Calculated properties

orthorhombic MgSiN2 in Pna21, +2% uniaxial strain along [100] by HSE06@PBE => theoretical band gap 5.39 eV [expt.: unstrained MgSiN2 (wurtzite-type superstructure, orthorhombic, Pna21): band gap = 5.6 eV (powder, X-ray absorption and emission spectroscopy)]
FeSi-type AlPt by GGA-PBEsol (remark: doubtful) => N(E) within ~0.2 eV of E$_{F}$ 0.174 states/eV per atom
Na$_{5}$NiO$_{2}$S in P4/mmm, +2% biaxial strain in the (100) plane by GGA-PBEsol => c-axis length 8.153 Å, calculated density 2.307 g cm⁻³, average nearest-neighbor distance 2.207 Å, minimum distance from S to its nearest neighbors 3.028 Å, distance from sulfur to the furthest atom in its first coordination sphere 3.240 Å, lattice strain perpendicular to the (100) planes -0.835 % [expt.: unstrained Na5NiO2S (P4/mmm): a = 4.582, c = 8.141 Å (diffraction)]
C$_{3}$Pb$_{5}$ in Pmm2 by PET-MAD-S 1.6 (machine-learned potential) => B$_{0}$ 57 GPa
rock-salt ScN in Fm-3m by r²SCAN (remark: doubtful) => calculated density 4.275 g cm⁻³ [expt.: density = 4.21 g/cm³ (B1)]
yttrium orthoaluminate in R$\bar{3}$c, +0.5% uniaxial strain along [0001] by GGA-PBEsol (remark: without LO-TO splitting) => highest optical phonon frequency at Γ 760 cm⁻¹
HfSiO4 in I41/amd by PBE0 => theoretical E$_{g}$ (direct) 8.351 eV
SnSi2O6 in C2 by SCAN => theoretical E$_{g}$ (direct) 4.080 eV
rhombohedral barium titanate by GGA-PBE => static dielectric constant κ 31.5 [expt.: static permittivity = 500 (trigonal, 173 to 203 K, approximate, below 1e8 Hz)]
magnesium tin nitride in R3m by GGA-PBEsol => unit-cell edge length a 3.405 Å, c-axis length 16.81 Å, calculated density 5.048 g cm⁻³, average nearest-neighbor distance 2.047 Å, minimum distance from Mg to its nearest neighbors 2.064 Å, distance from magnesium to the furthest atom in its first coordination sphere 2.141 Å
Ti9MnO20 in C2/m by PBE+U => formation energy from the elements -3.30 eV per atom
Al$_{4}$As$_{2}$NSb in Pmm2 by AM05 (remark: doubtful: it includes the strain energy of another functional's geometry) => formation energy from the elements -0.30 eV per atom
rock salt hafnium carbide by LAK => VRH Poisson's ratio 0.186, speed of sound (longitudinal, polycrystalline) 6.422 km/s, isotropic aggregate V$_{S}$ 3.990 km/s, Debye temperature (elastic) 561.7 K [expt.: Poisson's ratio = 0.17 (298 K), Debye temperature = 553 K (from elastic constants, per gram-atom of alloy)]
aluminum arsenide, at 4 GPa by PBE+D3(BJ) => mean atomic volume 21.7 Å³ per atom [expt.: AlAs (F-43m) at ambient pressure: volume = 22.67 Å³/atom (diffraction)]
AlGa$_{2}$InSb$_{4}$ in R3m, -2% uniaxial strain along [11-20] by GGA-PBEsol => E$_{strain}$ 2.778 meV atom⁻¹, longitudinal stress in uniaxial tension (+) or compression (−) -1.477 GPa
RuCuAl6 in P-6m2, at 2.5 GPa by GGA-PBEsol => unit-cell edge length a 4.247 Å, c-axis length 7.620 Å, calculated density 4.555 g cm⁻³, average nearest-neighbor distance 2.474 Å, average distance from the Ru site to its 5 nearest neighbors 2.464 Å
Cd$_{2}$Cl$_{7}$K$_{3}$ in I4/mmm, -1.5% biaxial strain in the (100) plane by GGA-PBE => mean atomic volume 29.6 Å³ per atom
BaBrI, two-dimensional (2D) nanosheet by r²SCAN (remark: doubtful) => electron affinity 2.51 eV
Co$_{4}$NiSi$_{10}$ in Immm, +5.4% shear strain between [100] and [001] by GGA-PBEsol => average nearest-neighbor distance 2.290 Å, minimum distance from Si to its nearest neighbors 2.280 Å, distance from silicon to the furthest atom in its first coordination sphere 2.766 Å
zirconium titanate in Cmmm, +1% biaxial strain in the (001) plane by GW (G₀W₀@PBEsol) => theoretical band gap 3.46 eV [expt.: unstrained ZrTiO4 (alloy, Pbcn): band gap = 3.65 eV (diffuse reflectance at room temperature)]
Cd$_{3}$HgS$_{6}$Zn$_{2}$ in P3m1 by GGA-PBE => theoretical E$_{g}$ (direct) 0.755 eV
GeSi$_{2}$Sn in R3m, +1.5% biaxial strain in the (10-10) plane by GFN1-xTB (tight binding) => E$_{strain}$ 4.496 meV atom⁻¹, average in-plane normal stress (+ tensile, − compressive) 1.897 GPa
AlAs$_{4}$GaIn$_{2}$ in Cm by PBE+D3 => formation energy from the elements -0.32 eV per atom
S$_{2}$Se$_{2}$SnTi, two-dimensional (2D) nanosheet, +1% biaxial strain in its plane by LDA => average nearest-neighbor distance 2.486 Å, thickness between the outermost atoms 3.133 Å, minimum distance from Se to its nearest neighbors 2.547 Å, distance from selenium to the furthest atom in its first coordination sphere 2.718 Å
SrHfP2 in R-3m, at 1 GPa by revPBE (remark: without LO-TO splitting) => highest optical phonon frequency at Γ 322 cm⁻¹
CdMgS$_{2}$ in R3m, +2% biaxial strain in the (0001) plane by PET-OMat-S (machine-learned potential) => E$_{strain}$ 5.916 meV atom⁻¹, average in-plane normal stress (+ tensile, − compressive) 1.859 GPa
Al$_{8}$As$_{2}$P$_{3}$Sb$_{3}$ in P3m1 by PET-MAD-S 1.6 (machine-learned potential) => frequency of the lowest Γ-point optical mode (negative values denote imaginary frequencies) 31.76 cm⁻¹
Ca2ScVO6 in I4/m by GGA-PBE (remark: doubtful) => direction-averaged hole mass m$_{h}$ (harmonic mean) 2.239 m_e
La3MnBr3 in Pm-3m, spins alternating (110) planes by GGA-PBE => N(E) within ~0.4 eV of E$_{F}$ 0.839 states/eV per atom, largest local spin magnetic moment μ$_{spin}$ 3.154 μB, E − E$_{FM}$ (FM-initialized reference) -136.3 meV per Mn atom
Hf$_{2}$S$_{8}$SnTi, two-dimensional (2D) nanosheet, +1% uniaxial strain in its plane, at right angles to a shortest lattice vector by PET-OMat-S+D3(BJ) (machine-learned potential) => E$_{strain}$ 0.808 meV atom⁻¹, uniaxial stress (tension positive) 0.684 N/m
GeMgO$_{5}$Ti in Amm2 by rigid-ion Morse (force field) => modulus of rigidity (Hill average) 81.06 GPa, Young's modulus E in the Hill approximation 209.9 GPa, VRH Poisson's ratio 0.295, speed of sound (longitudinal, polycrystalline) 8.178 km/s, isotropic aggregate V$_{S}$ 4.410 km/s, Debye temperature (elastic) 655.1 K
tetragonal silicon disulfide in I$\bar{4}$2d, -0.75% biaxial strain in the (001) plane by PET-OMat-S (machine-learned potential) => frequency of the lowest Γ-point optical mode (negative values denote imaginary frequencies) 108.9 cm⁻¹